1. Heusler ScCu2In [Fm-3m], -1% biaxial strain in the (001) plane: WC density of states within about 0.2 eV of the Fermi level 0.374 states/eV per atom, mean Fermi velocity 5.892 10⁵ m/s
2. MgSrBaB2S6 [No. 8], (100) biaxial strain, ε = -1%: r²SCANh theoretical band gap 2.60 eV
3. ZrTa2CN2 [No. 156]: hybrid DFT (HSE06) elastic constant C33 487.6 GPa, elastic constant C44 223.2 GPa, Poisson's ratio (Hill average) 0.272, longitudinal speed of sound in a polycrystal 6.706 km/s, transverse speed of sound in a polycrystal 3.754 km/s, elastic Debye temperature 556.8 K
4. hexagonal gallium(II) telluride, [11-20]–[1-100] shear strain: +3.6%: HSE06+D3(BJ) theoretical smallest direct gap 1.470 eV, energy relative to the unstrained cell 3.770 meV/atom, shear stress 1.206 GPa; vs experiment: GaTe (P63/mmc): smallest direct gap = 1.45 eV (film, optical transmission)
5. Al2Ga3In3As8 [No. 160]: hybrid DFT (HSE06) theoretical band gap 0.82 eV
6. CaGaH5 [P21]: DFT (PBEsol) volume 10.1 Å³ per atom
7. ZnPbMgSe3 [No. 156]: DFT (r2SCAN) lowest optical phonon at the zone centre (negative if imaginary) 13.32 cm⁻¹
8. LiTlCl2 [Cmcm], -1.5% biaxial strain in the (010) plane: DFT (r2SCAN) theoretical band gap 3.62 eV
9. rutile germania [No. 136], (110) biaxial strain, ε = -2.25%: hybrid DFT (HSE06) theoretical smallest direct gap 4.364 eV; vs experiment: unstrained GeO2 (rutile, P42/mnm): band gap = 4.68 eV (10 K, optical absorption)
10. Al3GaInSb5 [No. 44]: DFT (PBEsol) bulk modulus 51 GPa
11. Ga4WHf [No. 216]: DFT (r2SCAN) theoretical band gap 0.00 eV
12. ordered Nb0.75Ta0.25Mo [No. 123]: DFT (r2SCAN) theoretical band gap 0.00 eV
13. ZnMg3Hg2S6 [No. 8]: DFT (r2SCAN) hole mass (harmonic mean over directions) 0.456 m_e, highest zone-centre vibration of the computed cell 361.8 cm⁻¹, energy of mixing from HgZn2S3 and HgMg2S3 in the R3m structure 4.240 meV/atom
14. ZrO2 [Pca21], +0.5% biaxial strain in the (010) plane: rigid-ion Morse (force field) volume 11.5 Å³ per atom; vs experiment: unstrained ZrO2 (Pca21): volume = 11.28 Å³/atom (diffraction)
15. LiFeO6Cl [P312]: DFT (r2SCAN) volume 9.6 Å³ per atom
16. Al2Ba2O5 [No. 121]: DFT (PBEsol) volume 13.9 Å³ per atom